Computed values

With DFT-PBE, we obtain for V<sub>6</sub>Cu<sub>2</sub>CO in P4/mmm an average volume per atom of 12.1 Å3/atom.

Calculations on Al<sub>2</sub>BN<sub>3</sub> in P3m1 with CHGNet 0.3.0 (machine-learned potential) yield an average volume per atom of 9.0 Å3/atom.

With PET-OMAD-S (machine-learned potential), we obtain for Sn<sub>4</sub>Si<sub>3</sub>C in Pm an average volume per atom of 21.4 Å3/atom.

In the lab, Ti (Im-3m) shows a volume of 17.68 Å³/atom (298 K, diffraction). With DFT-PBE, we obtain for Ti in Im-3m an average volume per atom of 17.3 Å3/atom.

Calculations on HfZr2N3 in Immm with DFT-PBEsol yield an average volume per atom of 11.7 Å3/atom.

Calculations on Pb<sub>2</sub>ZrSnO<sub>6</sub> in P4mm (+0.5% biaxial strain in the (110) plane) with DFT-PBEsol yield an average volume per atom of 14.2 Å3/atom.

With PBE+D3(BJ), we obtain for Mo<sub>2</sub>Se<sub>3</sub>Te in Imm2 (+1.5% biaxial strain in the (010) plane) an average volume per atom of 21.4 Å3/atom.

Experimentally, Au2O3 (Fdd2) has a volume of 12.95 Å³/atom (diffraction). Calculations on Au<sub>2</sub>O<sub>3</sub> in Fdd2 with RPBE yield an average volume per atom of 14.5 Å3/atom.